Formula	Space group	Functional	Result	experiment
Al2B3N5	No. 44	DFT (r2SCAN)	longest distance from N to its first shell of neighbours 1.666 Å	-
hexagonal Ga2S3	-	DFT-PBEsol	lattice constant a 6.407 Å; lattice constant c 18.02 Å; density 3.666 g/cm³; longest distance from Ga to its first shell of neighbours 2.330 Å	a = 6.385, c = 18.04 Å (diffraction structure determination); Ga2S3 (β): density = 3.63 g/cm³ (300 K)